Ba3ZrNb2O9 (P-3m1) by PBE -> elastic constant C33 264.0 GPa, elastic constant C44 97.06 GPa
hcp Pd (P63/mmc) by PBEsol -> elastic constant C33 300.8 GPa, elastic constant C44 31.62 GPa, Poisson's ratio (Hill average) 0.402, longitudinal speed of sound in a polycrystal 4.622 km/s, transverse speed of sound in a polycrystal 1.868 km/s, elastic Debye temperature 257.7 K [experiment: Pd (Fm-3m): Debye temperature = 283 K (calorimetric, low-temperature specific heat); Pd (cubic, Fm-3m): transverse speed of sound = 2.005 km/s (0 K); Pd (fcc, Fm-3m): Poisson's ratio = 0.39 (298 K, annealed), longitudinal speed of sound = 4540 m/s (293 K)]
chalcopyrite ZnSiAs2 (I-42d) by WC -> elastic constant C33 118.6 GPa, elastic constant C44 57.69 GPa, Poisson's ratio (Hill average) 0.275, longitudinal speed of sound in a polycrystal 5.511 km/s, transverse speed of sound in a polycrystal 3.071 km/s, elastic Debye temperature 365.6 K [experiment: Debye temperature = 336 K (chalcopyrite)]
Ba2ZrPbO6 (P4/mmm) by PBE -> elastic constant C33 237.1 GPa, elastic constant C44 70.00 GPa
Pb3SiSe (P3m1) by PBE -> elastic constant C33 24.77 GPa, elastic constant C44 3.28 GPa
MoSeTe (P-6m2) by rev-vdW-DF2 -> elastic constant C33 49.51 GPa, elastic constant C44 18.79 GPa
rhombohedral barium lead fluoride (BaPbF4) (R-3m) by PBE -> elastic constant C33 89.50 GPa, elastic constant C44 23.61 GPa, Poisson's ratio (Hill average) 0.334, longitudinal speed of sound in a polycrystal 3.854 km/s, transverse speed of sound in a polycrystal 1.924 km/s, elastic Debye temperature 240.1 K
hexagonal BaCl2 (barium chloride) (P-62m) by PBE+D3(BJ) -> elastic constant C33 51.81 GPa, elastic constant C44 17.29 GPa, Poisson's ratio (Hill average) 0.316, longitudinal speed of sound in a polycrystal 3.757 km/s, transverse speed of sound in a polycrystal 1.950 km/s, elastic Debye temperature 212.1 K
hexagonal NbMoSe2S2 (P-6m2) by GFN1-xTB (tight binding) -> elastic constant C33 102.5 GPa, elastic constant C44 3.65 GPa
wurtzite BAs (P63mc) by LDA -> elastic constant C33 394.8 GPa, elastic constant C44 111.9 GPa
NaSnP (P63mc) by PBEsol -> elastic constant C33 45.15 GPa, elastic constant C44 13.48 GPa, Poisson's ratio (Hill average) 0.246, longitudinal speed of sound in a polycrystal 4.015 km/s, transverse speed of sound in a polycrystal 2.329 km/s, elastic Debye temperature 262.8 K
tetragonal TaSi4Ge5 (I-4m2) by GFN1-xTB (tight binding) -> elastic constant C33 124.4 GPa, elastic constant C44 12.71 GPa
rhombohedral AsPSeTe2 (R3m) by PBE+D3(BJ) -> elastic constant C33 51.62 GPa, elastic constant C44 28.28 GPa, Poisson's ratio (Hill average) 0.224, longitudinal speed of sound in a polycrystal 3.788 km/s, transverse speed of sound in a polycrystal 2.260 km/s, elastic Debye temperature 257.0 K
wurtzite aluminum phosphide by PBEsol -> elastic constant C33 171.8 GPa, elastic constant C44 35.91 GPa
trigonal SnO2 (tin dioxide) (P3_221) by AM05 -> elastic constant C33 42.67 GPa, elastic constant C44 6.26 GPa, Poisson's ratio (Hill average) 0.322, longitudinal speed of sound in a polycrystal 2.071 km/s, transverse speed of sound in a polycrystal 1.060 km/s, elastic Debye temperature 135.5 K [experiment: SnO2 (P42/mnm): Poisson's ratio = 0.29 (298 K), Debye temperature = 555 K (single crystal, from elastic constants, from ultrasonic elastic constants); SnO2 (rutile, P42/mnm): longitudinal speed of sound = 7.02 km/s, transverse speed of sound = 3.84 km/s]
hexagonal BP (boron phosphide) (P-6m2) by r²SCAN+rVV10 -> elastic constant C33 25.57 GPa, elastic constant C44 5.43 GPa, Poisson's ratio (Hill average) 0.229 [experiment: BP (F-43m): Poisson's ratio = 0.19]